Q: What does r2SCAN+rVV10 give for In4N2PAs in I-4, No. 82 ((001) biaxial strain, ε = +3%)?
A: The mean atomic volume is 21 Å³ per atom.

Q: What does MS-B86bl give for WO2 (tungsten dioxide) in Fm-3m, No. 225 ((001) biaxial strain, ε = +0.5%)?
A: The mean atomic volume is 10 Å³ per atom.
In the lab, unstrained WO2 (P21/c) shows a volume of 11.09 Å³/atom (diffraction).

Q: What does r2SCAN+rVV10 give for TiPdP in P-62m, No. 189?
A: The mean atomic volume is 14 Å³ per atom.

Task: estimate the PET-OMat-S (machine-learned potential) result for MnPd5 in Cmmm, No. 65.
Answer: mean atomic volume 15 Å³ per atom

Q: What does HSE06 give for InSnSb in P3m1, No. 156 (ε_[0001] = -0.75%, uniaxial)?
A: The mean atomic volume is 29 Å³ per atom.

Task: estimate the SCAN result for RbCl2F in P4/mmm (+0.5% uniaxial strain along [100]).
Answer: mean atomic volume 27 Å³ per atom

Task: estimate the HISS result for ordered PbSnTe0.5S0.5Se in Pm, No. 6.
Answer: mean atomic volume 30 Å³ per atom

Q: What does PET-OMat-S (machine-learned potential) give for ZrWSi in Pnma, No. 62?
A: The mean atomic volume is 17 Å³ per atom.

Task: estimate the MACE-MPA-0 (machine-learned potential) result for W2Si3C5 in P3m1.
Answer: mean atomic volume 11 Å³ per atom

Task: estimate the PBEsol result for LuWO4 in P2/c, No. 13 (at 20 GPa).
Answer: mean atomic volume 11 Å³ per atom

Task: estimate the PET-OMAD-S (machine-learned potential) result for ordered Sn0.5Ge0.2Si0.3 in R3m, No. 160.
Answer: mean atomic volume 27 Å³ per atom

Task: estimate the WC result for YLuH4 in P4/mmm (1 + 1 superlattice).
Answer: mean atomic volume 11 Å³ per atom